Simulation summary

r2SCAN predicts that Ta₄Co₅Si₃ (Amm2) has a volume of 13 Å³/atom. r2SCAN gives La₂ScAlO₆ (I4/m) a volume of 12 Å³/atom. r2SCAN predicts that MnTiN₂ (P4/mmm) has a volume of 9 Å³/atom. r2SCAN gives NH₄NaLi₂Lu₃Be₂F₁₇ (R3) a volume of 10 Å³/atom. r2SCAN predicts that YBiHf₂O₈ (P1) has a volume of 12 Å³/atom. r2SCAN predicts that YHf6Ru4Al (P4/mmm) has a volume of 19 Å³/atom. r2SCAN+rVV10 gives BeB₁₂N₂ (C2/c) a volume of 7 Å³/atom. r2SCAN gives ZnIn2SnO6 (Ibca) a volume of 12 Å³/atom. LDA predicts that ZrNi₃Be₂ (Cmmm) has a volume of 11 Å³/atom. r2SCAN predicts that ScNi₆In₆ (P6/mmm) has a volume of 16 Å³/atom. r2SCAN gives Lu₂AgGa₃ (P3m1) a volume of 20 Å³/atom. r2SCAN predicts that PbGeO₄ (Pbcn) has a volume of 12 Å³/atom. r2SCAN predicts that IrPtBe₂ (Fm-3m) has a volume of 11 Å³/atom. PBEsol gives Sc₂Ti₂V₃Mo₅B₈C₄ (Amm2) a volume of 10 Å³/atom. r2SCAN gives Ni5ZnGa2 (Cmmm) a volume of 11 Å³/atom. r2SCAN gives ZnMnO₂ (Pna2₁) a volume of 12 Å³/atom. r2SCAN predicts that HfSi (Cmcm) has a volume of 17 Å³/atom. Experiment gives HfSi (Pnma) a volume of 16.97 Å³/atom (diffraction). r2SCAN+rVV10 gives Cd₃InNS₃ (Cm) a volume of 22 Å³/atom.